r2SCAN meta-GGA predicts that the SnGeSi(11-20) surface in P3m1, trigonal (H-terminated 8.3 Å slab) has an ionisation energy of 4.7 eV.

r2SCAN+D3(BJ) gives a 2D slab of β-indium(II) selenide (2-layer) an ionisation energy of 5.9 eV.

Experiment gives MoS2 (2H monolayer, P63/mmc) an ionisation energy of 6.02 eV (monolayer, UPS). DFT-LDA gives a 2D slab of 3R-moly disulfide in R3m, rhombohedral (2-layer) (remark: doubtful) an ionisation energy of 5.6 eV.

PW91 gives the (100) surface of HfTiO4 in C2/m (15.0 Å film) an ionisation energy of 6.1 eV.